First-principles data

MgGeAs₂ (magnesium germanium arsenide) (space group I4̄2d, no. 122), temperature: 300, mass of: Mg, mass: 112.4
functional: Boltzmann equation in PET-MAD, on a structure that the potential relaxed and DFT didn't, with Mg's mass set to 112.4
average lattice thermal conductivity at room temperature from the Boltzmann transport equation (machine-learned potential, mass of one element changed): 10.43 W m⁻¹ K⁻¹
phonon thermal conductivity κ_ph in the best heat-conducting direction at room temperature with the mass of one atomic species altered (Boltzmann transport, machine learning interatomic potential): 10.57 W m⁻¹ K⁻¹
phonon thermal conductivity κ_ph in the lowest-κ direction at room temperature, from the Boltzmann equation with an ML potential and a modified mass for one element: 10.14 W m⁻¹ K⁻¹
ratio of maximum to minimum directional lattice thermal conductivity at room temperature from the Boltzmann transport equation with a machine learning potential and a modified atomic mass for one element: 1.04
average κ_L at room temperature without isotope scattering (MLIP, BTE, one element's mass altered): 10.83 W m⁻¹ K⁻¹
average phonon linewidth-to-frequency ratio at room temperature from the Boltzmann transport equation using a machine-learned potential with the mass of one element altered: 0.80 %

MgAl10O16 (space group Cm), temperature: 300
functional: DFT (r2SCAN)
c-axis lattice thermal conductivity at room temperature from the Boltzmann transport equation with r2SCAN: 21.96 W m⁻¹ K⁻¹

V₂NiGa (space group F4̄3m, no. 216)
functional: DFT (r2SCAN)
bulk modulus B_0: 146 GPa

Dy2MgTiO6 (space group P21/c)
functional: hybrid DFT (HSE06)
remark: 4f moments left out
net spin moment: 0.00 μB per atom

bct tin (space group I4/mmm, no. 139)
functional: r2SCAN, from the optical spectrum
free-carrier plasma energy: 11.40 eV

scandium aluminate perovskite, wavelength: 193, thickness: 2000, diameter: 50, bias: 3, gap: HSE06, bands: semilocal, hole mobility: 49
functional: a photodiode's simulation (drift-diffusion from r2SCAN and HSE06, with an input set by hand)
remark: with an input set by hand
QE at 193 nm: 0.00 %
bandwidth-efficiency product (BEP): 0.00 GHz

α-molybdenum disilicide (101) surface
functional: DFT (r2SCAN)
surface energy γ: 2.34 J/m^2

Ag₂CO₃ (silver(I) carbonate) (space group P2₁/m, no. 11)
functional: hybrid DFT (HSE06)
theoretical bandgap: 1.90 eV
experimental value: optical gap = 2.36 eV (from a Tauc plot for an indirect gap, at an unstated temperature, by diffuse reflectance, on a powder)

BiSc₃Te₂ (space group Immm, no. 71)
functional: r2SCAN, at 300 K with vibrations
r2SCAN volume at room temperature including vibrational effects: 26.40 A^3/atom

Sr2Si5N8 (space group Pmn21)
functional: MPB, on r2SCAN with the gap of HSE06
minimum pitch between two waveguides at 532 nm: 907 nm

MgPt₃O₆ (space group Cmmm, no. 65)
functional: r2SCAN+U
formation energy from the elements: -1.22 eV per atom

PrCuIn (space group P6̄2m, no. 189)
functional: r2SCAN+rVV10, for the best-conducting or the mean polarisation
remark: above a zero of ε1 at 1.28 eV that is too damped to count
energy of the lowest-lying plasmon mode for the most conducting or the mean polarization: 12.58 eV

Y₂W₂O₇ (space group R3m, no. 160)
functional: DFT (r2SCAN)
formation energy from the elements: -2.83 eV per atom

diamond cubic silicon
functional: DFT (r2SCAN)
D_calc: 2.32 g/cc
energy above the convex hull of competing phases: -1 meV/atom
cohesive energy E_c: 4.67 eV per atom
experimental value: density = 2.33 g/cm³ (bulk), cohesive energy = 4.66 eV per atom (diamond, 0 K)

Sc₄Te₄Se (space group C2/m, no. 12)
functional: r2SCAN+rVV10
net spin moment: 0.00 μB per atom

BaZnO₂ (barium zincate) (space group P3₁21, no. 152)
functional: DFT (r2SCAN)
maximum directional lattice thermal conductivity at room temperature from the Boltzmann transport equation with r2SCAN: 3.13 W m⁻¹ K⁻¹